Computed values

crystal	symmetry	system	theory	remark	volume [Å³ per atom]	experiment
NbGa	Cmcm	(010) biaxial strain, ε = -0.5%	TM	-	16.2	-
NaYO₂ (sodium yttrium oxide)	P6₃/mmc	-	r2SCAN+SOC	-	14.0	NaYO2 (C2/c): volume 13.62 Å³/atom (diffraction)
Cd₂STe	Pmn2₁	at 0.5 gigapascals	DFT-PBEsol	-	28.7	-
RhNiP	F-43m	-	DFT-PBEsol	-	12.7	-
Sr₃La₃AlGa₂Si₃	C2	-	HSEsol	-	27.5	-
K2NiF4-type rubidium tetrafluorozincate	-	-	AM05	-	17.1	-
In₂GaAlAs₄	I4̄	-	HISS+SOC	-	25.0	-
Al₅P₃As₂	Imm2	at 4 gigapascals	PET-OMAD-S (machine-learned potential)	-	20.4	-
CsIn₂NbTe₄	I4̄2m	-	DFT-r2SCAN	-	39.7	-
CoPt8	I4/mmm	-	r2SCAN+rVV10	-	14.8	-
BaSrLaTaO₆	Cm	-	SevenNet-0 (machine-learned potential)	-	16.1	-
Br₂ICl	C2/m	(001) biaxial strain, ε = -3%	HSE06+D3	-	35.9	-
CsHO	Cmc2₁	-	DFT-PBEsol	-	17.5	-
Li₂O (lithia)	P4₂/mnm	+1.5% [100] uniaxial strain	DFT-r2SCAN	doubtful: the cell isn't fully relaxed	9.3	unstrained Li2O (Fm-3m): volume 8.18 Å³/atom (diffraction)
K₂CaIBr₃	Cm	+3% [010] uniaxial strain	MACE-MPA-0 (machine-learned potential)	-	37.1	-
CdSnS2	P63mc	-	rVV10	-	27.2	-